DFT results

compound; space group; system; lab value; method; remark; result
orthorhombic Ba₂WO₅(001) surface; Pnma, #62; -; -; DFT (r2SCAN); -; ionisation energy 3.9 eV
monoclinic NdFeGe₂(100) surface; P2₁/m, #11; -; -; DFT (r2SCAN); -; vacuum work function 3.3 eV
trigonal GeSb₄S₇; P3̄m1, #164; -; -; r2SCAN+rVV10; -; average volume per atom 24 Å3/atom
monoclinic SrBON; P2₁/c, #14; -; volume 12.76 Å³/atom (diffraction); DFT (r2SCAN); -; average volume per atom 13 Å3/atom
orthorhombic LiCaSb; Pnma, #62; -; -; r2SCANh, of the electrons alone, at long wavelengths; -; "double refraction 0.037; refractive index 2.928"
orthorhombic YGe₃(170) surface; Cmcm, #63; -; -; DFT (PBEsol); -; surface energy σ 1.1 J m⁻²
Ca3N; P63/mcm; -; -; r2SCAN+rVV10; -; average volume per atom 29 Å3/atom
CdBeSe2; I-42d; -; -; DFT (r2SCAN); -; electronic contribution to the dielectric constant from r2SCAN 6.15
monoclinic Na₂AuZn; C2/m, #12; -; -; DFT (r2SCAN); -; average volume per atom 23 Å3/atom
AgAl3Sb2Te2; P-4m2; (001) surface; -; DFT (r2SCAN); -; ionisation energy 5.2 eV
orthorhombic CsNdHgSe₃; Cmcm, #63; -; -; hybrid DFT (HSE06); -; E_f -1.4 eV atom⁻¹
MgZr8; C2/m; -; -; DFT (r2SCAN); -; E_f 0.0 eV atom⁻¹
rhombohedral ordered Ga₀.₅Al₀.₅O; R3̄m, #166; -; -; Boltzmann equation in r2SCAN; without scattering by electrons; "κL,max/κL,min at 300 K (r2SCAN, BTE) 2.02; lowest directional κL at 300 K (r2SCAN, phonon BTE) 22.74 W/mK; average κL at 300 K (BTE, r2SCAN) 38.14 W/mK"
Pt4BeZn3; P4/mmm; -; -; DFT (r2SCAN); -; average volume per atom 13 Å3/atom
LiTbS2; R-3m; -; -; DFT (r2SCAN); -; "D_calc 4.63 g/cm3; ΔE vs. competing phases -45 meV/atom"
hexagonal ZnWN₂; P6₃/mmc, #194; temperature: 300, grain: 50, mass of: W, mass: 96.0; -; Boltzmann equation in r2SCAN, with W's mass set to 96; -; "r2SCAN Boltzmann-transport lattice thermal conductivity κ_lat at 300 K, averaged over x, y and z, with the mass of one element artificially changed 15.39 W/mK; phonon thermal conductivity κph in the highest-κ direction at 300 K, from the Boltzmann equation with r2SCAN and a modified mass for one element 20.26 W/mK; smallest principal component of the lattice thermal conductivity tensor at 300 K from the Boltzmann transport equation with r²SCAN and a modified mass for one element 5.66 W/mK; lattice thermal conductivity anisotropy κ_max/κ_min at 300 K with one element's mass changed (BTE, r2SCAN) 3.58; r2SCAN BTE isotope-pure κph at T = 300 K, averaged over directions, with one element assigned a different mass 16.02 W/mK; mean relative phonon linewidth at 300 K (BTE, r2SCAN, one element's mass changed) 1.32 %"